First-principles data

CoCu (P3m1, no. 156) was studied in MEAM (force field), where its volume equals 11.5 Å³/atom. 21R-SiC was studied in r²SCAN, where its volume equals 10.6 Å³/atom. Measurements on SiC (P3m1) find a volume of 10.34 Å³/atom (diffraction). Within PBE+D3(BJ), ZnO (P4/nmm) is found to have a volume of 13.4 Å³/atom. Measurements on ZnO (P63mc) find a volume of 11.80 Å³/atom (diffraction). NiAs-type FeTe was studied in PET-OMat-S (machine-learned potential), where its volume equals 19.1 Å³/atom. Experiment gives FeTe (P63/mmc) a volume of 17.67 Å³/atom (diffraction). Within DFT-LDA, SrGeF2I2 (R-3m, no. 166) is found to have a volume of 24.6 Å³/atom. orthorhombic Ba2LaCu3O7 was studied in GGA-PBE, where its volume equals 14.3 Å³/atom. Pt2AuAg (P2/m, no. 10) (biaxial ε∥ = +1.5%, (001) plane) was studied in GGA-PBEsol, where its volume equals 16.0 Å³/atom. Within rigid-ion Morse (force field), clinoenstatite (MgSiO3) (P21/c) is found to have a volume of 10.7 Å³/atom. When it is measured, the volume is 10.45 Å³/atom (diffraction). Suzuki-type Li6CoCl8 was studied in DFT-LDA, where its volume equals 16.3 Å³/atom. As measured, it has a volume of 17.99 Å³/atom (diffraction). Within GGA-PBEsol, bct Sn (I4/mmm, no. 139) is found to have a volume of 26.2 Å³/atom. When it is measured, the volume is 29.51 Å³/atom (diffraction). Li4AsH (I4_1/a, no. 88) (-2.25% [001] uniaxial strain) was studied in GGA-PBEsol, where its volume equals 14.7 Å³/atom. Within PET-OMat-S (machine-learned potential), K4PbP2 (R-3m, no. 166) is found to have a volume of 39.2 Å³/atom. Within PBE+D4, B1 LiBr (external pressure of 1.5 GPa) is found to have a volume of 19.1 Å³/atom. Experiment gives LiBr (Fm-3m) at ambient pressure a volume of 20.81 Å³/atom (diffraction). Ge3SnS2Te2 (P4/mmm, no. 123) was studied in DFT-LDA, where its volume equals 23.7 Å³/atom. hollandite KIr4O8 (I4/m, no. 87) (+1% [001] uniaxial strain) was studied in GGA-PBE, where its volume equals 12.6 Å³/atom. In the lab, unstrained KIr4O8 (I4/m) shows a volume of 12.23 Å³/atom (110 K, diffraction). PdNiGe (P6_3/mmc, no. 194) was studied in GGA-PBEsol, where its volume equals 13.3 Å³/atom. Within PET-MAD-S 1.6+D3(BJ) (machine-learned potential), Ga4TeSe3 (P3m1, no. 156) (biaxial ε∥ = -1%, (0001) plane) is found to have a volume of 25.4 Å³/atom. SrW6O18 (P6/mmm) was studied in GGA-PBEsol, where its volume equals 14.5 Å³/atom. Within r²SCAN, L10 MnNi (P4/mmm, no. 123) (external pressure of 12 GPa) (remark: doubtful: the run may have ended in a false, metastable or unconverged electronic or spin state) is found to have a volume of 11.2 Å³/atom. As measured, MnNi (P4/mmm) at ambient pressure has a volume of 11.89 Å³/atom (diffraction). Within PET-MAD-S 1.6 (machine-learned potential), Hf2Ni2Al (P4/mbm, no. 127) (biaxial ε∥ = -0.8%, (001) plane) is found to have a volume of 15.7 Å³/atom. CuMgPI (Pmm2, no. 25) (external pressure of 1 GPa) was studied in r²SCAN, where its volume equals 25.2 Å³/atom. Sn7Si (P3m1, no. 156) (biaxial ε∥ = -0.75%, (10-10) plane) was studied in GFN1-xTB (tight binding), where its volume equals 32.3 Å³/atom. Within GGA-PBE, La3MnBr3 (Pm-3m, no. 221) (ferromagnetic (111) planes stacked antiferromagnetically) is found to have a volume of 32.4 Å³/atom. Bi2O3 (Fdd2, no. 43) (biaxial ε∥ = -1%, (010) plane) was studied in PET-MAD-S 1.6 (machine-learned potential), where its volume equals 17.2 Å³/atom. Measurements on unstrained Bi2O3 (P-421c) find a volume of 16.88 Å³/atom (diffraction). gamma-GaSe was studied in r2SCAN+D3(BJ)-ATM, where its volume equals 24.7 Å³/atom. Experimentally, GaSe (P63/mmc) has a volume of 24.24 Å³/atom (diffraction). Fe12Pt3Pd (I4/mmm, no. 139) (+2% [001] uniaxial strain) was studied in MACE-MPA-0 (machine-learned potential), where its volume equals 13.1 Å³/atom. GaAl3PSbAs2 (Amm2) (+2.4% biaxial strain in the (001) plane) was studied in GGA-PBE, where its volume equals 25.0 Å³/atom. Sb2SSeTe (R3m) was studied in PBE+D3(BJ), where its volume equals 26.8 Å³/atom. Within PET-OMat-S (machine-learned potential), CaMgOS (R3m, no. 160) (external pressure of 5 GPa) is found to have a volume of 15.2 Å³/atom. Within GGA-PBEsol, NbMo (R-3m) is found to have a volume of 16.8 Å³/atom. ZrCd2 (I4/mmm, no. 139) was studied in GGA-PBEsol, where its volume equals 20.4 Å³/atom. Within PBE+U, RbMnOF3 (Pbam, no. 55) is found to have a volume of 16.2 Å³/atom.